DFT results

Task: estimate the rVV10 result for Ir7Sn [Fm-3m].
Answer: volume 15.7 Å³ per atom

Q: What does HSE06+D3(BJ) give for ZrTiSnTe6 [P3m1]?
A: The formation energy is -0.65 eV per atom.

Task: estimate the DD-RSH-CAM result for BN [F-43m] (-0.5% biaxial strain in the (111) plane).
Answer: theoretical smallest direct gap 11.74 eV
In experiments on BN (hexagonal (layered), P63/mmc), the smallest direct gap is 6.42 eV (film, 300 K, photocurrent excitation spectroscopy).

Task: estimate the vdW-DF2 result for Pd<sub>2</sub>PtTi [P4/mmm] (remark: doubtful: the average over energy may be far from the value at the Fermi level itself, and can even change the other way).
Answer: density of states within about 0.2 eV of the Fermi level 0.675 states/eV per atom and mean Fermi velocity 1.979 10⁵ m/s

Q: What does LDA give for CaCs<sub>2</sub>Se<sub>2</sub> [Ibam]?
A: The hole mass (harmonic mean over directions) is 0.940 m_e.

Task: estimate the PET-OMAD-S (machine-learned potential) result for Ni<sub>2</sub>Si<sub>2</sub>Zr [I4/mmm].
Answer: shear modulus (Hill average) 66.92 GPa, Young's modulus (Hill average) 177.2 GPa, elastic constant C11 231.1 GPa, elastic constant C12 105.7 GPa, elastic constant C13 148.1 GPa and elastic constant C33 259.2 GPa

Task: estimate the HSE06 result for GaN<sub>4</sub>Zn<sub>3</sub> [P-43m].
Answer: density of states within about 0.4 eV of the Fermi level 0.482 states/eV per atom, shear modulus (Hill average) 35.98 GPa, Young's modulus (Hill average) 99.82 GPa, highest zone-centre vibration of the computed cell 643.1 cm⁻¹, energy of mixing from ZnN and GaN in the F-43m structure 4.248 meV/atom and Poisson's ratio (Hill average) 0.387

Q: What does WC give for fcc Cu ([001], [110] shear strain component = +3.6%)?
A: The density of states within about 0.2 eV of the Fermi level is 0.300 states/eV per atom, the mean Fermi velocity is 10.86 10⁵ m/s, the Drude plasma energy (mean over directions) is 9.085 eV and the resistivity times mean free path, ρλ (mean over directions) is 6.522 10⁻¹⁶ Ω m².
As measured, unstrained Cu (Fm-3m) has a plasma energy of 8.8 eV (by fitting optical data).

Task: estimate the r²SCAN result for zinc-blende MgSe [F-43m] (at 1 GPa).
Answer: Poisson's ratio (Hill average) 0.353, longitudinal speed of sound in a polycrystal 4.835 km/s, transverse speed of sound in a polycrystal 2.307 km/s and elastic Debye temperature 261.8 K

Q: What does rVV10 give for Hg2PI2 [P-1]?
A: The formation energy is -0.34 eV per atom.

Q: What does r²SCAN give for In2Ge2ScGaTe6 [C2]?
A: The density is 6.036 g/cm³, the mean distance to the nearest neighbour is 2.950 Å, the lattice constant a is 7.458 Å, the lattice constant b is 13.15 Å, the lattice constant c is 7.418 Å and the β of the conventional cell is 108.4 °.

Task: estimate the MS0 result for AlC<sub>2</sub>Hf [P4/mmm] (uniaxial strain ε = -2.4% along [001]).
Answer: volume 11.2 Å³ per atom

Q: What does r²SCAN give for La10PN [P2/m] (remark: without LO-TO splitting)?
A: The highest zone-center phonon is 322 cm⁻¹.

Q: What does r²SCAN+rVV10 give for S<sub>5</sub>Se<sub>3</sub>Sn<sub>3</sub>Ti [P3m1]?
A: The lowest optical phonon at the zone centre (negative if imaginary) is 15.81 cm⁻¹.

Task: estimate the PBEsol result for BiSe<sub>3</sub>Sr [C2/m].
Answer: lowest optical phonon at the zone centre (negative if imaginary) 43.09 cm⁻¹, mean electronic relative permittivity 12.24 and long-wavelength refractive index (mean over directions) 3.499

Q: What does HSE06 give for In<sub>3</sub>NaP<sub>2</sub>Te<sub>2</sub> [P-4m2]?
A: The density is 4.533 g/cm³, the mean distance to the nearest neighbour is 2.689 Å, the lattice constant a is 4.309 Å, the lattice constant c is 13.51 Å and the mean distance from the Te site to its 4 nearest neighbours is 2.912 Å.

Task: estimate the PBEsol result for NbVSe5 [Pnma].
Answer: theoretical band gap 0.00 eV

Q: What does HSE03+SOC give for CGaTa<sub>2</sub> [R3m]?
A: The theoretical band gap is 0.00 eV.

Q: What does vdW-DF3-opt1 give for Hf2ZrS4Se2 [Cm]?
A: The formation energy is -1.62 eV per atom.

Task: estimate the r²SCAN result for Al<sub>2</sub>MoTi<sub>6</sub>W<sub>3</sub> [I4mm].
Answer: formation energy -0.18 eV per atom

Q: What does PET-OMat-S (machine-learned potential) give for CuAu7Ag2 [C2]?
A: The shear modulus (Hill average) is 17.25 GPa, the Young's modulus (Hill average) is 49.43 GPa, the highest zone-centre vibration of the computed cell is 158.2 cm⁻¹, the energy of mixing from Au4Ag and Cu4Ag in the Immm structure is -10.83 meV/atom, the Poisson's ratio (Hill average) is 0.433 and the longitudinal speed of sound in a polycrystal is 3.026 km/s.

Task: estimate the PET-OMat-S (machine-learned potential) result for Ba<sub>3</sub>Fe<sub>2</sub>S<sub>6</sub> [I4/mmm] (remark: not the ground state).
Answer: formation energy -1.26 eV per atom

Q: What does LDA give for Ca<sub>2</sub>CdSe<sub>4</sub>Zn [R3m]?
A: The formation energy is -1.10 eV per atom.

Q: What does revTPSS give for In3SnPb2Sb3 [R3] (remark: doubtful: it includes the strain energy of another functional's geometry)?
A: The energy of mixing from InSnSb and InPbSb in the P3m1 structure is 2.074 meV/atom.

Q: What does PBEsol give for CoSn<sub>2</sub>Y [Cmcm]?
A: The formation energy is -0.53 eV per atom.

Q: What does PBE0+SOC give for AgAuBa<sub>2</sub>O<sub>4</sub> [C2/m] ([100], [001] shear strain component = +3.38%) (remark: without LO-TO splitting)?
A: The highest zone-center phonon is 580 cm⁻¹.

Q: What does HSE06 give for CaSnZn [F-43m]?
A: The lowest optical phonon at the zone centre (negative if imaginary) is 151.3 cm⁻¹.

Q: What does PBEsol give for CdN<sub>6</sub> [C2]?
A: The theoretical band gap is 2.47 eV.

Q: What does r²SCAN give for CuMg<sub>3</sub>Sc<sub>4</sub> [P4/mmm]?
A: The density of states within about 0.2 eV of the Fermi level is 0.913 states/eV per atom.

Q: What does r²SCAN+SOC give for CdHg<sub>2</sub>Se<sub>5</sub>Zn<sub>2</sub> [I-4m2] (-1% equibiaxial strain in (001))?
A: The energy relative to the unstrained cell is 0.892 meV/atom and the mean in-plane stress, positive in tension is -0.546 GPa.

Q: What does rVV10 give for HfS<sub>4</sub>Sn [C2/c]?
A: The formation energy is -1.04 eV per atom.

Q: What does r²SCAN give for TiVCo2P2 [P-4m2]?
A: The theoretical band gap is 0.00 eV.